DFT results

Formula, Space group, System, Functional, Remark, Result, lab value
rock-salt TiN, Fm-3m, "neutral N vacancy, 32-atom cell, N-rich", PET-MAD-S 1.6 (machine-learned potential), -, formation energy 2.61 eV, -
ordered Ge₁.₅Si₁.₅N₄, "C2, #5", "B-on-Ge substitution (site 1 of 2), 1/6 substitution", WC, -, calculated widest gap near the Fermi level 2.711 eV; calculated gap between filled and empty levels 0.000 eV, -
zinc metastannate, "C2/m, #12", "(001)-oriented surface, 6.0 Å thick film", HSE06@PBE, -, electron affinity 5.62 eV, -
MoTi₃S₈, "Cmmm, #65", -, PBE, -, lattice constant a 8.315 Å; lattice constant b 8.393 Å; lattice constant c 6.696 Å; density 3.525 g/cm³; mean distance to the nearest neighbour 2.369 Å; mean distance from Mo to its 6 nearest neighbours 2.405 Å, -
ordered Ga₀.₅Al₀.₅P, "R3m, #160", "C-on-P substitution (next to 1 Al and 3 Ga), 1/14 substitution", PBEsol, -, lattice constant a 3.803 Å; lattice constant c 18.76 Å; mean distance from the doped site to its 4 nearest neighbours 2.009 Å; change in volume per atom -3.531 %, -
H2CdO2, P-3m1, "sheet, 3 layers", PBEsol, -, calculated band gap 1.75 eV, "H2CdO2 (P-3m1): band gap 4.45 eV (nanostructure, 40 nm, optical absorption)"
GeSiCSn, "R3m, #160", "(112̄0)-oriented surface, 5.6 Å thick film", PBE, doubtful: it includes the strain energy of another functional's geometry, surface energy 1.08 J/m2, -
CrBr3, -, sheet, PBE, -, lattice constant a 6.436 Å; mean distance to the nearest neighbour 2.520 Å; height between the outermost atoms 2.879 Å; mean distance from Cr to its 6 nearest neighbours 2.520 Å, -
zinc-blende AlP, F-43m, "(110) surface, 17.4 Å film", PBE, -, surface energy 0.89 J/m2, -
ordered CdTe₀.₇₅Se₀.₂₅, "P4̄3m, #215", -, bond-order (force field), -, volume 32.3 Å³/atom, -
ordered Sc₀.₂₅Al₀.₇₅N, "Pm3̄m, #221", -, PET-OMAD-S+D3(BJ) (machine-learned potential), -, elastic Debye temperature 1092 K, -
LaSi₂TaO₈, "I4̄m2, #119", -, PBE, -, volume 12.1 Å³/atom, -